| compound | symmetry | system | theory | result | measured |
|---|---|---|---|---|---|
| tetragonal Ga3Re | P4_2/mnm | - | r²SCAN | net magnetic moment 0.0 μB/atom | - |
| rhombohedral Ca4S3 | R-3m | - | vdW-DF3-opt2 | formation energy -1.9 eV/atom | - |
| hexagonal Ta3SiC2 | P6_3/mmc | - | r²SCAN | density 12.87 g/cm³; energy above competing phases 77 meV/atom; cohesive energy 7.87 eV/atom; states at Fermi level 0.47 per eV per atom | - |
| rhombohedral Zr3N2 | R-3c | - | r²SCAN | shear modulus 122 GPa; Young's modulus 306 GPa | - |
| monoclinic CoP2 | P2_1/c | nonmagnetic calculation | r²SCAN | formation energy -0.5 eV/atom | - |
| orthorhombic CuMgAs(410) surface | Pnma | - | r²SCAN | adsorption energy of whole CO2 in r2SCAN -0.34 eV | - |
| tetragonal PdY2BaO5 | P4/mbm | - | r²SCAN | volume 14 Å³/atom | volume = 13.78 Å³/atom (diffraction) |
| orthorhombic PtGeS(010) surface | Pca2_1 | - | r²SCAN+rVV10 | ionization energy 5.9 eV | - |
| monoclinic BaSiP2 | C2/c | gap: HSE06, wavelength: 589, thickness: 500 | r²SCAN with independent particles and HSE06's gap, at long wavelengths | long-wave refractive index by independent particles 2.85; long-wave birefringence by independent particles 0.024 | - |
| tetragonal GaTa4Si(201) surface | P4/mcc | - | r²SCAN | work function 4.0 eV | - |
| tetragonal InNi6Te2 | I4mm | - | r²SCAN | computed band gap 0.0 eV | - |
| monoclinic ScYSrTe4 | P2/m | - | r²SCAN | density 4.97 g/cm³; energy above competing phases 28 meV/atom; cohesive energy 4.39 eV/atom | - |
| Co2ReTe4 | C2/m | - | r²SCAN+rVV10 | density 8.39 g/cm³; energy above competing phases 248 meV/atom; cohesive energy 3.92 eV/atom; states at Fermi level 0.43 per eV per atom | - |
| trigonal Ru3V2Si | P-3m1 | - | r²SCAN | volume 13 Å³/atom | - |
| monoclinic SbB3O6 | C2 | - | HSE06 | computed band gap 5.2 eV | - |
| Ruddlesden-Popper TiSr2O4 | - | - | G0W0@r²SCAN (with r²SCAN's spin-orbit coupling added) | computed least direct gap by G0W0 with spin-orbit coupling 4.29 eV; computed excess of the least direct gap over the band gap by G0W0 with spin-orbit coupling 0.28 eV | - |
| rhombohedral Ta4Sr3O12F2 | R-3m | - | HSE06 | computed least direct gap 5.26 eV; computed band gap with spin-orbit coupling 4.88 eV | - |
| tetragonal ordered Tl3Cd0.125Zn0.875Cl5 | I-4m2 | - | HSEsol | computed band gap 3.9 eV | - |
| Mg2ZnO3 | P-3m1 | interstitial Co | the study of a defect (r²SCAN, against HSE06's band edges) | defect's formation energy in mid-gap, under the growth that favours it 4.48 eV; interstitial's formation energy in mid-gap, from its element 4.48 eV | - |
| rhombohedral Sn4Ti7 | R-3m | - | r²SCAN | density 6.37 g/cm³; energy above competing phases 30 meV/atom; cohesive energy 4.52 eV/atom; states at Fermi level 0.54 per eV per atom | - |
| orthorhombic IrNaO3(010) surface | Cmcm | - | r²SCAN+rVV10 | work function 2.3 eV | - |
| tetragonal Zn4OF6 | P4_2/nmc | - | r²SCAN | volume 11 Å³/atom | - |
| rhombohedral Cd3Li2O4 | R-3m | - | r²SCAN | net magnetic moment 0.0 μB/atom | - |
| tetragonal AlHg2AgSe4 | I-42m | - | r²SCAN | formation energy -0.5 eV/atom | - |